DFT results

With PET-MAD-S 1.6+D3(BJ) (machine-learned potential), we obtain for CaZnAsI (P3m1, no. 156) an atomic volume of 31.3 Å3/atom.

Calculations on YTaCu2Si4 (P4mm, no. 99) (+0.8% (110) biaxial strain) with MACE-MPA-0 (machine-learned potential) yield an atomic volume of 16.0 Å3/atom.

Calculations on Ge4Si5C3 (P3m1, no. 156) (external pressure of 4 GPa) with r2SCAN+D3(BJ) yield an atomic volume of 16.2 Å3/atom.

Calculations on ordered Ge0.75Sn0.25 (R3m, no. 160) with SevenNet-l3i5 (machine-learned potential) yield an atomic volume of 26.3 Å3/atom.

With TPSS, we obtain for TiMoN2 (P-6m2) an atomic volume of 11.5 Å3/atom.

With SevenNet-l3i5+D3(BJ) (machine-learned potential), we obtain for Na2ZnHfO4 (C2/m, no. 12) an atomic volume of 11.6 Å3/atom.

With r2SCAN meta-GGA, we obtain for ScAl3O6 (R-3, no. 148) an atomic volume of 9.8 Å3/atom.

With PW91, we obtain for NbMnCoAl (F-43m, no. 216) (-1% (001) biaxial strain) an atomic volume of 13.0 Å3/atom.

Calculations on ZrTaVSi6 (P2, no. 3) with r2SCAN meta-GGA yield an atomic volume of 14.5 Å3/atom.

With GFN1-xTB (tight binding), we obtain for V2CN (P4/mmm, no. 123) an atomic volume of 8.5 Å3/atom.

With DFT-LDA, we obtain for α-cristobalite-type CO2 (P41212) (at 9 GPa) an atomic volume of 6.9 Å3/atom. In the lab, CO2 (Pa-3) at ambient pressure shows a volume of 14.82 Å³/atom (150 K, diffraction).

Calculations on ordered Sn0.25Si0.75C (P3m1, no. 156) with optB88-vdW yield an atomic volume of 12.2 Å3/atom.

With DFT (PBEsol), we obtain for ordered Hf0.75Zr0.25O2 (P-4m2, no. 115) (+3% (100) biaxial strain) an atomic volume of 11.3 Å3/atom.

With PET-OMAD-S (machine-learned potential), we obtain for ordered Sn0.5Si0.5O2 (P21/c, no. 14) (uniaxial strain ε = -1% along [100]) an atomic volume of 9.8 Å3/atom.

With DFT (PBE), we obtain for SnO2 (P6222) an atomic volume of 23.3 Å3/atom. As measured, SnO2 (P42/mnm) has a volume of 11.91 Å³/atom (diffraction).

With Stillinger-Weber (force field), we obtain for Cd3STe2 (Cm, no. 8) (+2.4% (001) biaxial strain) an atomic volume of 31.6 Å3/atom.

Calculations on BaFe2P2 (I4/mmm) (-3% biaxial strain in the (100) plane) with DFT (PBEsol) yield an atomic volume of 16.7 Å3/atom. In the lab, unstrained BaFe2P2 (I4/mmm) shows a volume of 18.35 Å³/atom (diffraction).

With PET-MAD-S 1.6 (machine-learned potential), we obtain for 27R-silicon carbide (+2% (0001) biaxial strain) an atomic volume of 10.7 Å3/atom. In the lab, unstrained SiC (27-layer polytype, R3m) shows a volume of 10.34 Å³/atom (diffraction).

Calculations on R8 germanium (-2.25% (11-20) biaxial strain) with Tersoff (force field) yield an atomic volume of 20.5 Å3/atom. Experimentally, unstrained Ge (Fd-3m) has a volume of 22.64 Å³/atom (298 K, diffraction).

Calculations on CsCu2Br3 (Cmcm, no. 63) with AM05 yield an atomic volume of 29.3 Å3/atom. Experiment gives it a volume of 29.52 Å³/atom (diffraction).

With PET-OMAD-S (machine-learned potential), we obtain for Li2AgGe (Fm-3m, no. 225) an atomic volume of 14.5 Å3/atom. When Li2AgGe (R-3m) is measured, the volume is 15.20 Å³/atom (150 K, diffraction).

Calculations on Hf3CrN4 (C2/m) with DFT (PBEsol) yield an atomic volume of 10.7 Å3/atom.

Calculations on Pb2SnSSe2 (Immm, no. 71) with AM05 yield an atomic volume of 27.7 Å3/atom.

Calculations on MoMn (Cmmm, no. 65) with DFT (PBE) yield an atomic volume of 13.7 Å3/atom.

With DFT (PBE), we obtain for BaNiP (P213, no. 198) an atomic volume of 21.4 Å3/atom.

Calculations on As2AlB3N6 (P3m1, no. 156) (external pressure of 2 GPa) with GFN1-xTB (tight binding) yield an atomic volume of 10.3 Å3/atom.

Calculations on Ag2AuBi (F-43m, no. 216) with PET-OMat-S (machine-learned potential) yield an atomic volume of 21.2 Å3/atom.

Calculations on TiMo (C2/m) (+2.25% uniaxial strain along [001]) with PET-OMat-S (machine-learned potential) yield an atomic volume of 16.3 Å3/atom.

With GFN1-xTB (tight binding), we obtain for Ti4VCN4 (Immm, no. 71) (-0.5% (001) biaxial strain) an atomic volume of 8.7 Å3/atom.

Calculations on CaTiO2Te (P4/mmm, no. 123) with DFT-LDA yield an atomic volume of 17.0 Å3/atom.

With PBE+D3(BJ), we obtain for WSSe (P-3m1) (+3% biaxial strain in the (0001) plane) an atomic volume of 19.5 Å3/atom.

With DFT-LDA, we obtain for cadmium diarsenide (I4122, no. 98) (+1% (001) biaxial strain) an atomic volume of 24.3 Å3/atom.